Ca2RuH6 (Fm-3m), (111) surface, 4.1 Å film by DFT (LDA) => ionization potential (IP) 3.85 eV
Mg2Ru2Sn (P4/mbm) by MACE-MPA-0 (machine-learned potential) => bulk elastic modulus 99 GPa
Cr1 F6 Ge2 (P$\bar{1}$, no. 2) by BEEF-vdW => total magnetic moment per atom 0.44 μB/atom
As1 Ba1 Na3 Sb2 Sr2 (Amm2, no. 38) by hybrid DFT (HSE06) => density ρ 4.089 g/cm³, avg. NN distance r$_{NN}$ 3.179 Å, lattice parameter a 4.846 Å, b-axis lattice constant 14.38 Å, lattice parameter c 8.158 Å, average distance from Ba to its 11 nearest neighbors 3.665 Å
Cl6 Li2 Os1 (R$\bar{3}$, no. 148), two-dimensional crystal, 2-layer by r2SCAN+rVV10 => energy of cleavage 0.22 J m-2
NaLuRuH6 (F-43m), neutral Na vacancy, 36-atom cell by DFT (r2SCAN) => calculated largest energy gap near the Fermi level 2.704 eV, calculated energy gap between occupied and unoccupied states 0.000 eV
Mo1 S1 Se1 (Pmma, no. 51) by rev-vdW-DF2 => calculated electronic band gap 0.77 eV; vs measured: Mo1 S1 Se1 (P3m1): band gap = 1.96 eV (film, 1 layer, 13 K, scanning tunnelling spectroscopy)
epsilon-FeSi (P213), Mo substituting for Si, 1 in 16 by DFT (LDA) (remark: doubtful: it includes the strain energy of another functional's geometry) => ΔE$_{sub}$ 2.55 eV
YAuO2 (P63/mmc), neutral O vacancy, 32-atom cell, from the pure elements by SevenNet-0+D3(BJ) (machine-learned potential) => defect formation energy 3.98 eV
In5PAsSb3 (Imm2), (010) surface, 4.5 Å film by DFT (r2SCAN) => CBM depth below vacuum 3.94 eV
Y6Bi3TeSe2 (C2/m), (010) surface, 12.8 Å film by hybrid DFT (HSE06) => electronic DOS in a window of about ±0.2 eV centered on the Fermi energy 0.417 states/eV per atom
ZrSnSe4 (Imm2), sheet, 2 layers by hybrid DFT (HSE06) => calculated direct gap E$_{g}$,dir 0.944 eV
Au6 Cu3 In4 Pd3 (Fmmm, no. 69) by DFT (r2SCAN) => formation enthalpy -0.24 eV atom⁻¹
Mo1 Se4 Sn1 (Cm, no. 8) by hybrid DFT (HSE06) => electronic DOS in a window of about ±0.4 eV centered on the Fermi energy 0.361 states/eV per atom
Mg3Pd2In (P4/mmm) by rev-vdW-DF2 => electronic DOS in a window of about ±0.2 eV centered on the Fermi energy 0.322 states/eV per atom
S2 Se6 Sn3 Ti1, two-dimensional crystal by HSEsol => ionization potential (IP) 6.46 eV